Task: estimate the GGA-PBEsol result for AlCu2BS4 (Fmm2, no. 42).
Answer: average volume per atom 16 Å^3/atom

Q: What does BLYP give for SrB2PbS6 (R-3)?
A: The average volume per atom is 27 Å^3/atom.

Task: estimate the PET-OMat-S+D3(BJ) (machine-learned potential) result for C4H5N3O2 (P1, no. 1) (P = 2 GPa) (remark: doubtful: it relaxed to a cell whose proportions differ from the given one's by over 8%).
Answer: average volume per atom 8 Å^3/atom
In the lab, C4H5N3O2 (P1) at ambient pressure shows a volume of 9.69 Å³/atom (105 K, diffraction).

Task: estimate the GGA-PBEsol result for MoCoCaSrO6 (I-4, no. 82).
Answer: average volume per atom 12 Å^3/atom

Q: What does GGA-PBEsol give for InBa2SbP (P21/m, no. 11) (P = 1 GPa)?
A: The average volume per atom is 33 Å^3/atom.

Q: What does r2SCAN+D3(BJ) give for C4H3F2N (Pbca, no. 61) (P = 1 GPa)?
A: The average volume per atom is 9 Å^3/atom.
Experiment gives C4H3F2N (Pbca) at ambient pressure a volume of 10.40 Å³/atom (120 K, diffraction).

Q: What does HISS give for MnPd3Ni12 (P4/mmm)?
A: The average volume per atom is 13 Å^3/atom.

Q: What does r²SCAN give for SnCo3Mn2 (Cmmm, no. 65)?
A: The average volume per atom is 13 Å^3/atom.

Q: What does GGA-PBEsol give for ScCsS2 (P63/mmc, no. 194) (P = 0.5 GPa)?
A: The average volume per atom is 25 Å^3/atom.

Q: What does MACE-MPA-0 (machine-learned potential) give for SnGe5 (P21/m, no. 11)?
A: The average volume per atom is 25 Å^3/atom.

Task: estimate the GGA-PBEsol result for Ni8Ru (I4/mmm, no. 139).
Answer: average volume per atom 11 Å^3/atom

Q: What does MACE-MPA-0 (machine-learned potential) give for double perovskite RuLuBa2O6 (initialized in the P-1 phase) (remark: not the ground state)?
A: The average volume per atom is 15 Å^3/atom.
As measured, RuLuBa2O6 (Fm-3m) has a volume of 14.15 Å³/atom (diffraction).